Calculated properties

| formula | space group | case | functional | remark | result | experiment |
|---|---|---|---|---|---|---|
| α-tellurium(IV) oxide | #92 | Ca at the Te position, sublattice concentration 1/8 | WC | - | calculated widest gap near the Fermi level 1.820 eV; calculated gap between filled and empty levels 1.820 eV | undoped TeO2 (α, P41212): optical gap = 3.75 eV |
| Ac2SH4 | #166 | - | HSE06 hybrid DFT | - | calculated widest gap near the Fermi level 3.441 eV; calculated gap between filled and empty levels 3.441 eV | - |
| M-type gadolinium orthotantalate | - | Zr at the Gd position, sublattice concentration 1/4 | HSE06 hybrid DFT | - | calculated widest gap near the Fermi level 4.584 eV; calculated gap between filled and empty levels 0.202 eV; net spin moment of the cell 20 μB; largest spin moment on one atom 6.932 μB | - |
| Pb4AsI5 | #2 | - | PBEsol+D3(BJ) | - | calculated widest gap near the Fermi level 0.710 eV; calculated gap between filled and empty levels 0.710 eV | - |
| In5Al3P7Sb | Pm | - | TASK | - | calculated widest gap near the Fermi level 1.756 eV; calculated gap between filled and empty levels 1.756 eV | - |
| MgZnO2 | Cmmm | neutral O vacancy (site 3 of 4), 24-atom cell | LC-ωPBE | - | calculated widest gap near the Fermi level 6.711 eV; calculated gap between filled and empty levels 6.711 eV | MgZnO2 (alloy, P63mc): band gap = 4.5 eV (film) |
| 2H-ScCuO2 | #194 | S at the O position, sublattice concentration 1/16 | HISS | - | calculated widest gap near the Fermi level 3.877 eV; calculated gap between filled and empty levels 3.877 eV | undoped ScCuO2 (phase not stated): optical gap = 3.3 eV |
| CuZn2P2O8 | #2 | neutral Zn vacancy, simulation box of 26 atoms | r2SCAN meta-GGA | - | calculated widest gap near the Fermi level 3.784 eV; calculated gap between filled and empty levels 0.654 eV | - |
| Hf2Zr2SSe7 | #156 | - | HSE06+D3(BJ) | - | calculated widest gap near the Fermi level 1.055 eV; calculated gap between filled and empty levels 1.055 eV | - |
| hexagonal chromium disilicide | - | S at the Si position, sublattice concentration 1/18 | r2SCAN meta-GGA | - | calculated widest gap near the Fermi level 0.340 eV | undoped CrSi2 (C40 hexagonal, P6222): band gap = 0.35 eV (indirect) |
| HfGeSiN4 | #8 | - | DFT (PBEsol) | - | calculated widest gap near the Fermi level 1.859 eV; calculated gap between filled and empty levels 1.859 eV | - |
| InGa5AlSb7 | #8 | - | HSE06 hybrid DFT | - | calculated widest gap near the Fermi level 0.606 eV; calculated gap between filled and empty levels 0.606 eV | - |
| hexagonal magnesium boronitride | - | Ta at the Mg position (3-fold site), sublattice concentration 1/24 | BEEF-vdW | doubtful: the moment doesn't fit the electron count, so bands are partly filled on this k-mesh | calculated widest gap near the Fermi level 1.015 eV; calculated gap between filled and empty levels 0.000 eV | - |
| NaHf2VF11 | #12 | - | r2SCAN0 | - | calculated widest gap near the Fermi level 5.271 eV; calculated gap between filled and empty levels 5.138 eV; largest spin moment on one atom 2.736 μB | - |
| HfSn3S6Se2 | #156 | neutral S vacancy (site 2 of 6), simulation box of 36 atoms | TASK | - | calculated widest gap near the Fermi level 1.194 eV; calculated gap between filled and empty levels 1.194 eV | - |
| ScIn6GaN8 | #6 | neutral antisite Ga on the In sublattice (site 5 of 6), simulation box of 32 atoms | HSE12s | - | calculated widest gap near the Fermi level 1.437 eV; calculated gap between filled and empty levels 1.437 eV | - |
| Ga8Te3Se4S | #1 | As at the Te position (site 1 of 3), sublattice concentration 1/6 | HSE06+D3(BJ) | - | calculated widest gap near the Fermi level 0.753 eV; calculated gap between filled and empty levels 0.000 eV | - |
| 2H-molybdenum(IV) selenide | #194 | - | B1WC | - | calculated widest gap near the Fermi level 1.606 eV; calculated gap between filled and empty levels 1.606 eV | band gap = 1.1 eV (2H, indirect, bulk) |
| Li3IrO4 | #2 | Mg at the Li position (site 1 of 2), sublattice concentration 1/18 | r2SCAN meta-GGA | - | calculated widest gap near the Fermi level 0.527 eV; calculated gap between filled and empty levels 0.000 eV | - |
| rutile GeO2 | P42/mnm | Ru substituting for Ge, 1 in 8 | DFT-LDA | - | calculated widest gap near the Fermi level 0.216 eV; calculated gap between filled and empty levels 0.216 eV | undoped GeO2 (rutile, P42/mnm): band gap = 4.68 eV |
| Mo4S5SeTe2 | #6 | - | HSE06+D3(BJ) | - | calculated widest gap near the Fermi level 0.996 eV; calculated gap between filled and empty levels 0.996 eV | - |
| BaSc2HfO6 | #26 | neutral Sc vacancy, simulation box of 40 atoms | rMS-RPBEl | - | calculated widest gap near the Fermi level 2.742 eV; calculated gap between filled and empty levels 0.226 eV | - |
| NaBaGaF6 | #149 | neutral F vacancy, simulation box of 27 atoms | RS-DDH | - | calculated widest gap near the Fermi level 5.755 eV; calculated gap between filled and empty levels 4.428 eV; net spin moment of the cell 1 μB; largest spin moment on one atom 0.152 μB | - |
| BaMnCO3F2 | P63/m | - | r2SCAN+rVV10 | - | calculated widest gap near the Fermi level 3.366 eV; calculated gap between filled and empty levels 3.366 eV | - |
| Ba3Ti2MnO9 | #164 | neutral O vacancy (next to 2 Ti), simulation box of 45 atoms | DD-RSH-CAM | doubtful | calculated widest gap near the Fermi level 2.416 eV | - |
| ordered Ga0.125Al0.875N | #38 | neutral Al vacancy (site 3 of 5), simulation box of 48 atoms | DFT (PBEsol) | - | calculated widest gap near the Fermi level 2.955 eV; calculated gap between filled and empty levels 0.000 eV | - |
| Pb3Cd3S5Se | #1 | neutral S vacancy (site 4 of 5), simulation box of 24 atoms | HSE06 hybrid DFT | - | calculated widest gap near the Fermi level 0.985 eV; calculated gap between filled and empty levels 0.985 eV | - |
| RhPCl2 | - | As at the P position in a sheet, sublattice concentration 1/9 | r2SCAN meta-GGA | - | calculated widest gap near the Fermi level 2.105 eV; calculated gap between filled and empty levels 2.105 eV | - |
| LiNbO3-type zinc metatitanate | #161 | Cu at the Zn position, sublattice concentration 1/8 | HSE06 hybrid DFT | doubtful | calculated widest gap near the Fermi level 3.401 eV | undoped ZnTiO3 (R-3): band gap = 3.06 eV |
| LiCNS | Pnma | neutral Li vacancy, 32-atom cell | HSE06 hybrid DFT | - | calculated widest gap near the Fermi level 4.153 eV; calculated gap between filled and empty levels 0.000 eV | - |
| ScInTe3 | #9 | Mn at the Sc position, sublattice concentration 1/6 | HSE06 hybrid DFT | doubtful: the moment doesn't fit the electron count, so bands are partly filled on this k-mesh | calculated widest gap near the Fermi level 1.009 eV; calculated gap between filled and empty levels 0.000 eV; net spin moment of the cell 4.25 μB; largest spin moment on one atom 4.512 μB | - |
| cesium strontium trifluoride (CsSrF3) | #127 | neutral F vacancy (4-fold site), simulation box of 40 atoms | DFT (PBEsol) | - | calculated widest gap near the Fermi level 5.202 eV; calculated gap between filled and empty levels 0.624 eV | - |